r²SCAN run on BiBa2AsO2Te3 in Cm finished: volume = 29 Å3/atom
rev-vdW-DF2 run on BP in P63/mmc, +0.75% biaxial strain in the (0001) plane finished: volume = 18 Å3/atom; vs experiment: unstrained BP (F-43m): volume 11.77 Å³/atom (diffraction)
r²SCAN run on SnPbAg2O4 in P-6m2, at 12 GPa finished: volume = 15 Å3/atom
GGA-PBEsol run on SnPd2 in P63/mmc finished: volume = 16 Å3/atom
GGA-PBEsol run on CrNaSe2 in P-3m1, at 1.5 GPa finished: volume = 20 Å3/atom; vs experiment: CrNaSe2 (R-3m) at ambient pressure: volume 20.34 Å³/atom (4 K, diffraction)
GAM run on NbMo4Co in F-43m (remark: not the ground state; doubtful) finished: volume = 16 Å3/atom
r²SCAN run on CuSrAs in I41md finished: volume = 22 Å3/atom
GGA-PBEsol run on PdCo7 in P-6m2 finished: volume = 11 Å3/atom
GGA-PBEsol run on Ir4TiGe3 in I4/mmm finished: volume = 14 Å3/atom
PET-OMAD-S (machine-learned potential) run on BeCd3S2Se2 in R3m finished: volume = 24 Å3/atom
BEEF-vdW run on MnFe3 in P2/m finished: volume = 11 Å3/atom
PET-OMAD-S+D3(BJ) (machine-learned potential) run on ScLu3Sb4 in Pm-3m finished: volume = 26 Å3/atom
r2SCAN+SOC run on IrRuLaAsP in C2221 finished: volume = 19 Å3/atom
MACE-MPA-0 (machine-learned potential) run on Ag12Mn3Sc in P4/mmm (remark: not the ground state) finished: volume = 18 Å3/atom
HISS run on trirutile VTa2O6 (remark: not the ground state) finished: volume = 12 Å3/atom; vs experiment: volume 11.05 Å³/atom (diffraction)
r²SCAN run on FeCSi in C2/m, antiferromagnetic order between adjacent (010) planes finished: volume = 10 Å3/atom